Computed values

Crystal & Space group & Case & measured & Theory & Remark & Result \\
\hline
HfZr5O6 & P-6 & on the lattice of HfTi5O6 & - & PBE & - & N(E) within ~0.4 eV of E$_F$ 0.074 states/eV per atom \\
HfW$_2$TiO$_8$ & Pmmm, no. 47 & -2.4% biaxial strain in the (010) plane, other dimensions held & - & r2SCAN & - & N(E) within ~0.4 eV of E$_F$ 0.535 states/eV per atom; E$_{strained}$ − E$_{unstrained}$ 28.35 meV atom⁻¹; average in-plane stress (tensile positive) -17.28 GPa \\
ZrTiGe$_2$Se$_8$ & Immm, no. 71 & - & - & PBE & - & N(E) within ~0.4 eV of E$_F$ 0.447 states/eV per atom \\
PtNi3Si4 & Pmc21 & -3% biaxial strain in the (001) plane & - & PBE & - & N(E) within ~0.4 eV of E$_F$ 0.283 states/eV per atom; average in-plane stress (tensile positive) -8.946 GPa \\
Ti$_2$Ta$_2$NbVC$_6$ & Amm2, no. 38 & -1.5% uniaxial strain along [001] & - & LDA & - & N(E) within ~0.4 eV of E$_F$ 0.394 states/eV per atom \\
WSeTe & Pm, no. 6 & - & - & LDA & - & N(E) within ~0.4 eV of E$_F$ 0.301 states/eV per atom \\
NbW3Se8 & Pmm2 & -2% uniaxial strain along [100] & - & r²SCAN+D3(BJ) & - & N(E) within ~0.4 eV of E$_F$ 0.245 states/eV per atom; E$_{strained}$ − E$_{unstrained}$ 5.070 meV atom⁻¹; uniaxial normal stress (compression negative) -3.942 GPa \\
CoAgCu & P3m1, no. 156 & - & - & PBEsol & - & N(E) within ~0.4 eV of E$_F$ 0.845 states/eV per atom; largest atomic spin magnetic moment 1.640 Bohr magnetons \\
NbWMo2S8 & P-6m2 & at 1.5 GPa & - & r²SCAN+rVV10+SOC & - & N(E) within ~0.4 eV of E$_F$ 0.181 states/eV per atom \\
Sr$_2$Ni$_5$Cd$_5$ & P$\bar{6}$m2, no. 187 & - & - & PBE & doubtful & N(E) within ~0.4 eV of E$_F$ 0.741 states/eV per atom \\
MoWN$_2$ & P$\bar{6}$m2, no. 187 & P-6m2 order with 25% unlike pairs & - & PBEsol & - & N(E) within ~0.4 eV of E$_F$ 0.553 states/eV per atom; ΔE relative to the P$\bar{6}$m2 ordered structure (8% unlike pairs) -12.96 meV atom⁻¹ \\
Ge$_6$Si$_5$C & P3m1, no. 156 & - & - & rSCAN & doubtful: the cell isn't fully relaxed & N(E) within ~0.4 eV of E$_F$ 0.073 states/eV per atom \\
Nb$_6$WC$_2$N$_5$ & P3m1, no. 156 & +1% biaxial strain in the (0001) plane & - & PBEsol & - & N(E) within ~0.4 eV of E$_F$ 0.301 states/eV per atom; E$_{strained}$ − E$_{unstrained}$ 4.697 meV atom⁻¹; average in-plane stress (tensile positive) 7.081 GPa \\
TiSn3S4Se4 & C2/m & +3% biaxial strain in the (010) plane & - & r2SCAN & - & N(E) within ~0.4 eV of E$_F$ 0.181 states/eV per atom; E$_{strained}$ − E$_{unstrained}$ 11.23 meV atom⁻¹; average in-plane stress (tensile positive) 2.398 GPa \\
In$_5$Bi$_3$ & I4/mcm, no. 140 & -0.75% uniaxial strain along [110] & - & PBE & - & N(E) within ~0.4 eV of E$_F$ 0.527 states/eV per atom; E$_{strained}$ − E$_{unstrained}$ 0.247 meV atom⁻¹; uniaxial normal stress (compression negative) -0.267 GPa \\
Hf$_2$Ti$_3$NbN$_6$ & Cm, no. 8 & - & - & PBE & - & N(E) within ~0.4 eV of E$_F$ 0.371 states/eV per atom \\
HfNbTi$_2$O$_8$ & Cmm2, no. 35 & - & - & PBEsol & doubtful & N(E) within ~0.4 eV of E$_F$ 0.345 states/eV per atom; spin polarization P close to the Fermi level 37.84 % \\
WSiC$_2$ & P3m1, no. 156 & -1.5% uniaxial strain along [11-20] & - & RPBE & - & N(E) within ~0.4 eV of E$_F$ 0.335 states/eV per atom \\
Mg$_{10}$TlAs & Amm2, no. 38 & - & - & LDA & - & N(E) within ~0.4 eV of E$_F$ 0.398 states/eV per atom \\
Zr$_2$SeTe$_3$ & P3m1, no. 156 & -1.2% uniaxial strain along [1-100] & - & LDA & - & N(E) within ~0.4 eV of E$_F$ 0.443 states/eV per atom \\
C14 TiFe$_2$ & - & - & ordered moment = 1.4 μB (for Fe, the largest, on the 6h site, at 4 K) & PBE & doubtful & N(E) within ~0.4 eV of E$_F$ 1.136 states/eV per atom; spin polarization P close to the Fermi level -8.34 %; largest atomic spin magnetic moment 1.671 Bohr magnetons \\
W$_5$Ge$_3$Si$_7$ & Fmm2, no. 42 & -2% uniaxial strain along [100] & - & PBE & - & N(E) within ~0.4 eV of E$_F$ 0.182 states/eV per atom; E$_{strained}$ − E$_{unstrained}$ 7.836 meV atom⁻¹; uniaxial normal stress (compression negative) -8.876 GPa \\
WMo2ReS8 & Pmm2 & uniaxial strain ∥ [100]: +3% & - & revPBE & - & N(E) within ~0.4 eV of E$_F$ 0.272 states/eV per atom \\
HfNbO4 & #11 & - & - & PBE & - & N(E) within ~0.4 eV of E$_F$ 0.349 states/eV per atom \\
NbTiMo$_2$Te$_8$ & Pmm2, no. 25 & - & - & r2SCAN & - & N(E) within ~0.4 eV of E$_F$ 0.581 states/eV per atom \\
β-Fe$_2$PO$_5$ & - & +1.6% uniaxial strain along [001], other dimensions held & unstrained Fe2PO5 (Pnma): ordered moment = 4.22 μB (for Fe, the larger of two iron sites, at 12.1 K) & PBEsol & - & N(E) within ~0.4 eV of E$_F$ 0.509 states/eV per atom; largest atomic spin magnetic moment 3.557 Bohr magnetons; E$_{strained}$ − E$_{unstrained}$ 1.632 meV atom⁻¹; uniaxial normal stress (compression negative) 3.122 GPa \\
ZrTi$_5$N$_6$ & C2/m, no. 12 & -1.2% uniaxial strain along [010] & - & PBEsol & - & N(E) within ~0.4 eV of E$_F$ 0.392 states/eV per atom; E$_{strained}$ − E$_{unstrained}$ 1.902 meV atom⁻¹; uniaxial normal stress (compression negative) -5.371 GPa \\
spinel LiTi$_2$O$_4$ & - & - & - & PBEsol & - & N(E) within ~0.4 eV of E$_F$ 0.333 states/eV per atom \\
Li$_2$Fe$_3$TeO$_8$ & P6$_3$mc, no. 186 & +3% biaxial strain in the (0001) plane & - & PBE & - & N(E) within ~0.4 eV of E$_F$ 0.469 states/eV per atom; spin polarization P close to the Fermi level -45.86 %; largest atomic spin magnetic moment 3.894 Bohr magnetons; E$_{strained}$ − E$_{unstrained}$ 10.01 meV atom⁻¹; average in-plane stress (tensile positive) 5.420 GPa \\
WNb2ReS8 & Pmm2 & - & - & r²SCAN+D3(BJ) & - & N(E) within ~0.4 eV of E$_F$ 0.251 states/eV per atom \\
Ga$_6$SbBi$_5$ & Pmm2, no. 25 & +0.8% uniaxial strain along [100] & - & LDA & - & N(E) within ~0.4 eV of E$_F$ 0.104 states/eV per atom \\
Pb2FeNbO6 & Fm-3m & no spin & - & rSCAN & doubtful & N(E) within ~0.4 eV of E$_F$ 0.425 states/eV per atom \\